DFT results

At the PBEsol level, Cd3Hg3S3TeSe2 [P31m] shows a cell volume per atom of 27.8 Å³ per atom.

According to r2SCAN+D3(BJ), ordered SnS₁.₇₅Se₀.₂₅ [No. 156] has a lattice constant a of 3.680 angstrom and a c lattice constant of 23.92 angstrom.

According to PBEsol, a (010)-oriented surface of TiGeO₄ [No. 65] (9.6 Å slab) has a mean NN distance of 1.881 angstrom, a film thickness t from the outermost nuclear positions of 8.925 angstrom and a closest atom–atom distance of 1.812 angstrom.

At the PW91 level, chalcostibite CuSbS2 [Pnma] shows a formation energy from the elements of -0.26 eV/atom. Measurements on it find a formation enthalpy of -126.9 kJ/mol, or -0.3288 eV/atom (powder, 298 K, EMF with a Cu+ solid electrolyte).

At the GLLB-SC level, a nanosheet of 4H-lead iodide [No. 186] (thickness 1 layer) shows an electron effective mass of 0.30 m₀.

At the LDA level, a (010)-oriented surface of ordered Ta₀.₅Nb₀.₅As [No. 44] (3.4 Å slab) (remark: doubtful: it includes the strain energy of another functional's geometry) shows a surface formation energy of 2.07 J/m^2.

According to vdW-DF2, TaNbO₅ [No. 26] has a formation energy from the elements of -3.01 eV/atom.

At the r2SCAN level, a neutral vacant zirconium site in AlB2-type zirconium diboride [No. 191] (24-site supercell, μ_B at the B-rich limit) shows an E_f of 2.66 eV.

At the r2SCAN level, the neutral strontium self-interstitial in strontium carbide-II (24-atom supercell) shows a maximum host-atom displacement of 0.941 angstrom.

At the PBEsol level, CdAgAsO4 [Cmcm] (remark: doubtful: the gap is so narrow that the bands may be crossed or inverted) shows a theoretical E_gap of 0.07 eV.

At the PBEsol level, a (112̄0)-oriented surface of CuPt-ordered Ga₀.₅Al₀.₅As (4.0 Å slab) shows a theoretical E_gap of 1.67 eV.

At the PBEsol level, FePd (iron palladium) [No. 166] shows a lattice constant a of 2.678 angstrom, a c lattice constant of 12.87 angstrom, a density of 10.11 g/cm³, a mean NN distance of 2.644 angstrom and a closest atom–atom distance of 2.644 angstrom.

At the rev-vdW-DF2 level, a neutral vacant sulfur site in PdSeS [No. 29] (24-atom host supercell, chemical potentials taken from the elemental phases) shows an E_f of 1.84 eV.

At the optB86b-vdW level, an arsenic-on-silicon substitution in Zr₅C₃Si₂ [No. 12] (1 in every 6 substituted) shows a density of states N(E) averaged over approximately EF ± 0.4 eV of 0.336 states/eV per atom.

According to PBEsol, Al4GaAs2Sb3 [Cm] has a cell volume per atom of 26.5 Å³ per atom.

According to PBE, MoCo₂B₄ [No. 71] has a lattice constant a of 3.024 angstrom, a lattice parameter b of 3.066 angstrom, a c lattice constant of 12.44 angstrom, a density of 7.402 g/cm³, a mean NN distance of 1.936 angstrom and a closest atom–atom distance of 1.789 angstrom. Measurements on it find a = 3.013, b = 3.072, c = 12.524 Å (single crystal, 293 K, single-crystal X-ray diffraction, on the paper's own axes).

According to PBEsol, a (100)-oriented surface of CeCu₂Ge₂ [No. 139] (8.2 Å slab) has an E_vac − EF of 4.01 eV.

According to PBE, neutral hydrogen at an interstitial site in Na₃Cl₂I [No. 164] ((0001) biaxial strain ε = +2.4% (indexed on the ordered crystal's axes), 24 atoms per cell) (remark: doubtful) has a largest local spin magnetic moment μ_spin of 0.496 Bohr magnetons.

At the LDA level, a (110)-oriented surface of C11b tungsten disilicide (9.1 Å slab) shows an E_vac − EF of 4.47 eV. In experiments on WSi2 (I4/mmm), the work function is 4.7 eV (300 K).

At the r2SCAN level, MnCuSb (copper manganese antimonide) [No. 216] (remark: not the ground state) shows a density of states N(E) averaged over approximately EF ± 0.4 eV of 0.309 states/eV per atom, a spin polarisation of the electronic states near the Fermi level of -2.98 % and a largest local spin magnetic moment μ_spin of 4.248 Bohr magnetons. In experiments on it, the ordered moment is 3.9 μB (cubic half-Heusler, for Mn).

According to PBE, CdHgS2 [R3m] has a lattice constant a of 4.217 angstrom and a c lattice constant of 20.61 angstrom.

According to PET-MAD-S 1.6 (machine-learned potential), Ge3Si7 [Cm] has a compression modulus of 82 GPa.

According to PBE, a (112̄0)-oriented surface of MgPtO₂ [No. 166] (4.5 Å slab) has an E_vac − EF of 4.44 eV.

According to PBEsol+D3(BJ), the (0001) surface of alpha-quartz SiO2 [P3121] (9.2 Å film) has a theoretical lowest direct bandgap of 3.542 eV. Experimentally, bulk SiO2 (P42/mnm) has an optical gap of 8.75 eV (single crystal, 290 K, optical absorption threshold).